{"formula": "AsGaInN", "sg": "R3m, no. 160", "xc": "r2SCAN+D3(BJ)", "theoretical electronic band gap [eV]": 0.00}
{"formula": "ordered WS0.5Se1.5", "sg": "Pmn21, no. 31", "case": "biaxially strained by -2.25% in the (001) plane, cell otherwise fixed", "xc": "PBE0@PBE", "theoretical smallest valence-to-conduction band gap at the same k-point [eV]": 2.119}
{"formula": "CuPt-ordered InGaP2", "sg": "R3m", "case": "+2% biaxial strain in the (0001) plane", "xc": "PET-OMAD-S (machine-learned potential)", "strain energy [meV/atom]": 8.077, "half-trace of the in-plane stress tensor (compression negative) [GPa]": 2.759}
{"formula": "AuFeH6K2", "sg": "P4/mmm, no. 123", "xc": "GGA-PBEsol", "lowest optical-branch frequency at the BZ center (negative for an imaginary mode) [1/cm]": 65.25}
{"formula": "zirconium monophosphide", "sg": "Fm-3m, no. 225", "case": "at 2.5 GPa", "xc": "r²SCAN", "lattice parameter a [angstrom]": 5.260, "volumetric mass density [g cm⁻³]": 5.576, "avg. NN distance r_NN [angstrom]": 2.630, "d_min(P–first shell) [angstrom]": 2.630, "largest P–ligand distance in the first coordination shell [angstrom]": 2.630, "dilatation ΔV/V [%]": -1.684, "expt.": "ZrP (NaCl type, Fm-3m) at ambient pressure: a = 5.27 Å; ZrP (α, Fm-3m) at ambient pressure: density 5.43 g/cm³ (X-ray)"}
{"formula": "Cd2Zn5O7", "sg": "R3m", "xc": "GGA-PBE", "mean atomic volume [Å³/atom]": 13.6}
{"formula": "yttrium chromite", "sg": "Pnma, no. 62", "case": "-2% (100) biaxial strain", "xc": "GGA-PBE", "remark": "not the ground state", "magnetization M [μ_B/atom]": 0.60}
{"formula": "In4GaAlN6", "sg": "Cm", "case": "+1% uniaxial strain along [001]", "xc": "GGA-PBEsol", "lattice parameter a [angstrom]": 12.44, "lattice parameter b [angstrom]": 3.386, "unit cell dimension c [angstrom]": 8.217, "volumetric mass density [g cm⁻³]": 6.361, "avg. NN distance r_NN [angstrom]": 2.034, "d_min(N–first shell) [angstrom]": 1.922}
{"formula": "CoInNi", "sg": "P3m1, no. 156", "case": "+2% (0001) biaxial strain", "xc": "LAK", "average DOS within approximately ±0.2 eV of the Fermi level [states/eV per atom]": 0.502, "spin polarisation near the Fermi level [%]": -36.40, "highest spin magnetic moment among all atomic sites [Bohr magnetons]": 1.655}
{"formula": "Cs3ScBr6", "sg": "Fm-3m", "xc": "r²SCAN", "mean atomic volume [Å³/atom]": 43.6}
{"formula": "ordered GaP0.6As0.4", "sg": "R3m, no. 160", "case": "-1.5% (0001) biaxial strain", "xc": "GGA-PBE", "theoretical electronic band gap [eV]": 0.88, "expt.": "unstrained GaP0.6As0.4 (alloy, F-43m): band gap 2.1 eV (300 K)"}
{"formula": "silicon carbide", "sg": "Pmm2, no. 25", "case": "-1.2% (010) biaxial strain", "xc": "GGA-PBE", "remark": "doubtful", "strain energy [meV/atom]": 3.906}
{"formula": "Al5Co2", "sg": "P63/mmc, no. 194", "xc": "GGA-PBEsol", "average DOS within approximately ±0.4 eV of the Fermi level [states/eV per atom]": 0.274}
{"formula": "ordered Zr0.5Hf0.5S2", "sg": "R-3m, no. 166", "xc": "PET-OMat-S (machine-learned potential)", "mean atomic volume [Å³/atom]": 19.3}
{"formula": "ordered CuGa0.5Al0.5O2", "sg": "P2/m, no. 10", "case": "at 10 GPa", "xc": "r²SCAN", "theoretical smallest valence-to-conduction band gap at the same k-point [eV]": 1.859}
{"formula": "C3InNb4", "sg": "P63/mmc, no. 194", "case": "-1.6% uniaxial deformation along [0001]", "xc": "GGA-PBEsol", "lattice parameter a [angstrom]": 3.151, "unit cell dimension c [angstrom]": 24.35, "volumetric mass density [g cm⁻³]": 8.286, "avg. NN distance r_NN [angstrom]": 2.282, "d_min(C–first shell) [angstrom]": 2.148, "largest C–ligand distance in the first coordination shell [angstrom]": 2.242}
{"formula": "BaTiO3", "sg": "Cmcm", "case": "at 4 GPa", "xc": "rigid-ion Morse (force field)", "mean atomic volume [Å³/atom]": 13.0, "expt.": "BaTiO3 (R3m) at ambient pressure: volume 12.84 Å³/atom (diffraction)"}
{"formula": "gold", "sg": "Im-3m, no. 229", "xc": "GGA-PBEsol", "mean atomic volume [Å³/atom]": 17.0, "expt.": "Au (Fm-3m): volume 16.96 Å³/atom (diffraction)"}
{"formula": "GeBi2S4", "sg": "R-3m", "xc": "rev-vdW-DF2", "average DOS within approximately ±0.2 eV of the Fermi level [states/eV per atom]": 0.450}
{"formula": "BiO6Pb2Ta", "sg": "Amm2, no. 38", "xc": "GGA-PBEsol", "electron effective mass m* [m_0]": 0.53}
{"formula": "InAlN2", "sg": "P3m1", "case": "+2% uniaxial strain along [0001]", "xc": "DFT-LDA", "strain energy [meV/atom]": 4.798, "longitudinal stress in uniaxial tension (+) or compression (−) [GPa]": 6.101}
{"formula": "CoNi2Ru", "sg": "R-3m, no. 166", "xc": "GGA-PBEsol", "magnetization M [μ_B/atom]": 0.62}
{"formula": "h-boron nitride", "case": "-1% (0001) biaxial strain", "xc": "GW (G0W0@PBE)", "theoretical smallest valence-to-conduction band gap at the same k-point [eV]": 5.221, "expt.": "BN (hexagonal (layered), P63/mmc): smallest direct gap 6.42 eV (film, 300 K, photocurrent excitation spectroscopy)"}
{"formula": "YLaTaNbO8", "sg": "P2", "xc": "GGA-PBEsol", "mean atomic volume [Å³/atom]": 12.8}